Calculated properties

CrTiSi3C5 (space group P3m1) | r2SCAN+SOC | magnetization M 0.20 μB per atom
MgZn5CdTe7 (space group Cm) | PBEsol | lowest zone-centre optic mode frequency (negative when imaginary) 27.43 cm⁻¹
Al2GaPSb2 (space group P3m1), +3.6% (0001) biaxial strain | r²SCAN | cell parameter a 4.361 Å | cell length c 10.14 Å | density ρ 3.960 g/cm³ | mean distance to the closest neighbouring atom 2.554 Å | minimum first-shell coordination distance d_min of Al 2.362 Å | longest center-to-vertex distance in the Al coordination polyhedron 2.676 Å
chalcopyrite GaAgSe2 (space group I-42d), P = 6 GPa | HSE06 | ΔV/V -8.505 %
TiCoBi (space group F-43m) | r²SCAN | bulk modulus B0 136 GPa
Sb4S5 (space group P21), P = 1 GPa | r2SCAN+D3(BJ) | cell parameter a 6.786 Å | cell length b 11.76 Å | cell length c 6.783 Å | density ρ 4.382 g/cm³ | mean distance to the closest neighbouring atom 2.441 Å | minimum first-shell coordination distance d_min of Sb 2.429 Å
Al5Ni2Ru3 (space group P4/mmm) | rSCAN | formation energy from the elements -0.71 eV atom⁻¹
TaNbCuAl3 (space group R3m), -1% uniaxial strain along [1-100] | r²SCAN | strain energy 1.456 meV atom⁻¹ | uniaxial stress σ (positive in tension) -3.131 GPa
ordered SrTi0.5Zr0.5O3 (space group C2/m) | SOGGA | electron band mass 0.69 m_e
delafossite LaCuO2 (space group R-3m) | DD-r2SCANH | calculated minimum vertical band gap 4.834 eV
NaSbTe2 (space group R3m) | r²SCAN | calculated minimum vertical band gap 1.248 eV [observed: NaSbTe2 (alloy, Fm-3m): band gap = 0.47 eV]
Ca4Li2PNSe2 (space group I4/mmm) | MACE-MPA-0 (machine-learned potential) | formation energy from the elements -1.18 eV atom⁻¹
Hg4SSe2Te (space group P-4m2) | PBEsol | formation energy from the elements -0.18 eV atom⁻¹
Al3BN3P (space group P3m1) | HISS | calculated energy band gap 2.79 eV
ordered Sc0.5In0.25Ga0.25N (space group C2/m) | evGW0@r2SCAN | calculated minimum vertical band gap 3.137 eV
As3PO4F4 (space group P1) | rVV10 | average volume per atom 16.3 Å3/atom